{"formula": "Mo5Si3 (101)", "sg": "I4/mcm", "case": "outer planes as cut: Mo/Si/Mo/MoSi at depths of 0.0/0.4/0.6/0.8 Å, axes: 9.7 × 9.7 × 4.9 Å", "xc": "r2SCAN+rVV10//rev-vdW-DF2", "remark": "not checked against measurements", "work function [eV]": 4.52}
{"formula": "IrSi (101)", "sg": "Pnma", "case": "outer planes as cut: Si/Si/Si/Si at depths of 0.0/0.5/1.5/2.1 Å, axes: 5.6 × 3.3 × 6.3 Å", "xc": "optB88-vdW//rev-vdW-DF2", "remark": "not checked against measurements; the surface reconstructs far from this termination", "work function [eV]": 4.80, "measured": "IrSi (Pnma): work function 5.08 eV (photoemission in UHV)"}